At the LDA level, tetragonal Ga<sub>2</sub>NbTa<sub>2</sub> [P4/mbm, no. 127] (at the lattice parameters of Ta<sub>2</sub>NbSi<sub>2</sub>) shows a DOS within ~0.2 eV of E<sub>F</sub> of 0.346 states/eV per atom.
According to GGA-PBEsol, Y4Sc [I4/m] (on the lattice of La4Sc) has a DOS within ~0.2 eV of E<sub>F</sub> of 1.745 states/eV per atom, a direction-averaged ω<sub>p</sub> of 3.275 eV, a basal-plane Drude plasma energy ħω_p of 3.073 eV, a ħω_p,c of 3.645 eV, a bulk resistivity × MFP, directional mean of 13.02 10⁻¹⁶ Ω m² and an in-plane ρλ product of 14.61 10⁻¹⁶ Ω m².
At the GGA-PBEsol level, tetragonal BaNNbO<sub>2</sub> [P4mm, no. 99] (remark: without LO-TO splitting) shows a highest optical phonon frequency at Γ of 752 cm-1.
According to HSE, wurtzite GaN [P63mc] (+2.25% shear strain between [1-100] and [11-20]) has an average nearest-neighbor distance of 1.941 angstrom, a minimum distance from N to its nearest neighbors of 1.941 angstrom and a d<sub>max</sub> from N to its first coordination shell of 1.953 angstrom.
At the HSE level, tetragonal InN<sub>4</sub>Sc<sub>2</sub>Y [I4/mmm, no. 139] (+1% axial strain in the [110] direction) shows a theoretical minimum direct band gap of 1.743 eV.
According to PET-OMat-S (machine-learned potential), Fe3Al [Fm-3m] (remark: without LO-TO splitting) has a highest optical phonon frequency at Γ of 353 cm-1.
According to r²SCAN, orthorhombic CGe<sub>2</sub>Si<sub>2</sub>Zr [Imm2, no. 44] (under biaxial strain of +3% in the (100) plane, other dimensions fixed) (remark: without LO-TO splitting) has a highest optical phonon frequency at Γ of 778 cm-1.
At the r²SCAN level, trigonal IrMoO<sub>6</sub>Ru [P3m1, no. 156] ((0001)-plane biaxial strain: +0.5%) shows a lowest zone-center optical phonon frequency (negative if imaginary) of 149.6 cm-1.
At the PET-OMat-S (machine-learned potential) level, DyIrSi3 [I4mm] shows a cell volume per atom of 17 Å^3/atom.
According to vdW-DF-cx, SrPb2O2I2 [C2/m] has a cell volume per atom of 28 Å^3/atom.
According to GGA-PBEsol, orthorhombic cobalt monoboride (CoB) [Pnma, no. 62] (under biaxial strain of +3% in the (010) plane, other dimensions fixed) has a lowest zone-center optical phonon frequency (negative if imaginary) of 174.4 cm-1.
As measured, SiO2 (C2221) has a volume of 15.08 Å³/atom (diffraction). According to vdW-DF3-opt2, orthorhombic tridymite (silica) [C222<sub>1</sub>, no. 20] has a cell volume per atom of 14 Å^3/atom.
At the GGA-PBEsol level, BaSr2S3 [Immm] shows a theoretical density of 3.797 g cm⁻³, an average nearest-neighbor distance of 2.912 angstrom, an a-axis lattice constant of 4.191 angstrom, a cell length b of 5.763 angstrom, a unit-cell edge length c of 14.80 angstrom and an average of the 5 shortest interatomic distances from the Sr site of 2.879 angstrom.
In experiments on unstrained PdSe2 (orthorhombic puckered pentagonal layered, Pbca), the highest zone-centre phonon is 271.5 cm⁻¹ (300 K, Raman). According to HISS, 1T-palladium diselenide (+0.75% [0001]/[1-100] shear strain) (remark: without LO-TO splitting) has a highest optical phonon frequency at Γ of 265 cm-1.
According to GGA-PBEsol, hexagonal InPdSr [P-6m2, no. 187] has a DOS within ~0.2 eV of E<sub>F</sub> of 0.669 states/eV per atom, a ⟨v<sub>F</sub>⟩ of 5.487 10⁵ m/s, a modulus of rigidity (Hill average) of 9.17 GPa, a VRH-averaged elastic modulus E of 25.87 GPa, an elastic tensor component C<sub>11</sub> of 87.78 GPa and an elastic tensor component C<sub>12</sub> of 82.97 GPa.
According to HSE, orthorhombic Mg<sub>2</sub>S<sub>3</sub>TeZn<sub>2</sub> [Amm2, no. 38] (P = 2 GPa) has a theoretical minimum direct band gap of 2.044 eV.